Computed values

| crystal | space group | system | method | result | experiment |
|---|---|---|---|---|---|
| orthorhombic silicon(IV) selenide | - | temperature: 300, grain: 1 | r2SCAN+rVV10 | phonon thermal conductivity along the c axis at 300 K from r2SCAN Boltzmann transport calculations 15.07 W/(m K) | - |
| Sc2OSe2 | Pnma | temperature: 300 | DFT-r2SCAN | phonon thermal conductivity along the c axis at 300 K from r2SCAN Boltzmann transport calculations 3.24 W/(m K) | - |
| chalcopyrite copper gallium ditelluride | - | temperature: 300 | r2SCAN+rVV10 | phonon thermal conductivity along the c axis at 300 K from r2SCAN Boltzmann transport calculations 13.17 W/(m K) | thermal conductivity 8 W/(m K) (polycrystal, 295 K, laser flash with Dulong-Petit heat capacity) |
| ordered Mg0.5Zn0.5O | Pna2_1 | temperature: 300, grain: 20 | DFT-r2SCAN | phonon thermal conductivity along the c axis at 300 K from r2SCAN Boltzmann transport calculations 27.00 W/(m K) | - |
| Zn2SnSiN4 | Pc | temperature: 300 | DFT-r2SCAN | phonon thermal conductivity along the c axis at 300 K from r2SCAN Boltzmann transport calculations 38.03 W/(m K) | - |
| In2Ga4O9 | C2/m | temperature: 300 | DFT-r2SCAN | phonon thermal conductivity along the c axis at 300 K from r2SCAN Boltzmann transport calculations 11.27 W/(m K) | - |
| MgGa2SnN4 | Pc | temperature: 300 | r2SCAN+rVV10 | phonon thermal conductivity along the c axis at 300 K from r2SCAN Boltzmann transport calculations 62.60 W/(m K) | - |
| chalcopyrite CdGeAs2 | I-42d | temperature: 300 | DFT-r2SCAN | phonon thermal conductivity along the c axis at 300 K from r2SCAN Boltzmann transport calculations 7.37 W/(m K) | thermal conductivity 4.8 W/(m K) |
| Zr3SnO8 | P2 | temperature: 300, grain: 20 | DFT-r2SCAN | phonon thermal conductivity along the c axis at 300 K from r2SCAN Boltzmann transport calculations 8.09 W/(m K) | - |
| chalcopyrite GaAs0.5P0.5 | I-42d | temperature: 300 | DFT-r2SCAN | phonon thermal conductivity along the c axis at 300 K from r2SCAN Boltzmann transport calculations 40.17 W/(m K); lattice thermal conductivity enhancement on isotopic purification at 300 K (r2SCAN) 2.55 % | GaAs0.5P0.5 (alloy, F-43m): thermal conductivity 0.14 W/(cm K), or 14 W/(m K) (polycrystal, 273 K, Te-, Se- or Si-doped, n = 2-4e18 cm-3) |
| ordered Mg0.25Zn0.75Se | I-42m | - | DFT-r2SCAN | phonon thermal conductivity along the c axis at 300 K from r2SCAN Boltzmann transport calculations 12.84 W/(m K) | - |
| CuZn3InS5 | C222_1 | temperature: 300 | DFT-r2SCAN | phonon thermal conductivity along the c axis at 300 K from r2SCAN Boltzmann transport calculations 13.08 W/(m K) | - |
| Cs3NaS2 | P21/m | temperature: 300 | r2SCAN+rVV10 | phonon thermal conductivity along the c axis at 300 K from r2SCAN Boltzmann transport calculations 0.68 W/(m K) | - |
| Ga3AlN4 | Pmn21 | temperature: 300 | DFT-r2SCAN | phonon thermal conductivity along the c axis at 300 K from r2SCAN Boltzmann transport calculations 134.25 W/(m K) | - |
| Al2BiSb | I-42d | temperature: 300, grain: 50 | r2SCAN+rVV10 | phonon thermal conductivity along the c axis at 300 K from r2SCAN Boltzmann transport calculations 16.94 W/(m K) | - |
| ScInS3 | Fddd | temperature: 300 | DFT-r2SCAN | phonon thermal conductivity along the c axis at 300 K from r2SCAN Boltzmann transport calculations 1.63 W/(m K) | - |